vdW-DF predicts that the (100) surface of LuCuAs2 (space group P4/nmm) (3.8 Å film) (remark: doubtful) has a density of states within about 0.2 eV of the Fermi level of 0.142 states/eV per atom.

vdW-DF3-opt2 gives CaSnN2 (space group R-3m) a theoretical smallest direct gap of 1.545 eV. Measurements on it find a band gap of 2.3 eV (UV-vis diffuse reflectance).

r²SCAN+rVV10 gives Co3Se4O10Cl2 (space group C2/m) a largest spin moment on one atom of 2.638 μB.

rev-vdW-DF2+SOC predicts that a 2D form of VS2 (space group Cmce) (1 layer) has a density of states within about 0.2 eV of the Fermi level of 0.500 states/eV per atom, a largest spin moment on one atom of 0.793 μB and a largest orbital moment on one atom, in size of 0.001 μB.

EAM (force field) predicts that Ti2CuAl3 (space group P63/mmc) (remark: doubtful: it relaxed to a cell whose proportions differ from the given one's by over 8%; without LO-TO splitting) has a highest zone-center phonon of 423 cm-1.

BEEF-vdW predicts that the neutral point defect V_Au in La2Rh2Au (space group Cmmm) (25-atom cell) has a density of states within about 0.4 eV of the Fermi level of 0.641 states/eV per atom.

hybrid DFT (HSE06) gives the YPd3Au4(100) surface (space group Immm) (4.0 Å film) a density of states within about 0.2 eV of the Fermi level of 0.317 states/eV per atom.

PET-MAD-S 1.6 (machine-learned potential) gives Sn substituting for In (site 3 of 5) in In5Ga2P7 (space group P1) (1 in 10) a substitution energy of 0.8 eV.

r²SCAN+SOC gives the point defect Sn_Al (next to 6 Al and 6 Ga) in ordered Ga0.4Al0.6 (space group R-3m) (1 in 21) (remark: doubtful: it includes the strain energy of another functional's geometry) a substitution energy of 0.8 eV.

DFT-PBEsol gives the neutral point defect V_Mg (14-fold site) in Mg6Ag5Sn (space group C2/m) (24-atom cell, from the pure elements) a formation energy of 1.2 eV.

hybrid DFT (HSE06) gives ordered LiCl0.75Br0.25 (space group Pm-3m) a theoretical widest gap near the Fermi level of 7.329 eV and a theoretical gap between filled and empty levels of 7.329 eV.

DFT (r2SCAN) gives the TaCu5(101) surface (space group P4/mmm) (7.8 Å film) a work function of 4.5 eV.

DFT (r2SCAN) predicts that the Ga3BN2P2(11-20) surface (space group P3m1) (5.0 Å film) has a theoretical smallest direct gap of 1.325 eV.

hybrid DFT (HSE06) predicts that the NaF3(11-20) surface (space group R-3m) (7.4 Å film) has an electron affinity of 5.1 eV.

SevenNet-0 (machine-learned potential) predicts that Sc5Ni4Zn (space group P4/mmm) (remark: without LO-TO splitting) has a highest zone-center phonon of 212 cm-1.

DFT-PBEsol predicts that the SrYAgSSe2(110) surface (space group Cmcm) (11.8 Å film) has an electron affinity of 3.5 eV.

DFT-PBEsol predicts that the Sr4Ca3(101) surface (space group I4/mmm) (9.1 Å film) has a density of states within about 0.2 eV of the Fermi level of 1.490 states/eV per atom.

BEEF-vdW gives ordered In0.25Ga0.75P (space group Pm-3m) a formation energy of 0.1 eV/atom.

mBEEF gives Ti2FePt (space group P4/mmm) a density of states within about 0.2 eV of the Fermi level of 0.830 states/eV per atom and a mean Fermi velocity of 2.593 10⁵ m/s.

hybrid DFT (HSE06) predicts that Ir2Ni8Zn (space group C2/m) has a theoretical band gap of 0.0 eV.

DFT-PBEsol predicts that Zr2W2C3 (space group R-3m) has a formation energy of -0.6 eV/atom.

DFT (LDA) gives ZrTa2Pt2Se10 (space group P-3m1) a density of states within about 0.4 eV of the Fermi level of 0.315 states/eV per atom.

DFT (r2SCAN) gives the point defect Sn_P in ordered BeGe0.5Si0.5P2 (space group I-4) (1 in 16) a substitution energy of 2.5 eV.

DFT-PBEsol predicts that the neutral point defect Al_Mg in MgGa2Al2 (space group I4/mmm) (45-atom cell) (remark: doubtful) has a density of states within about 0.4 eV of the Fermi level of 0.308 states/eV per atom.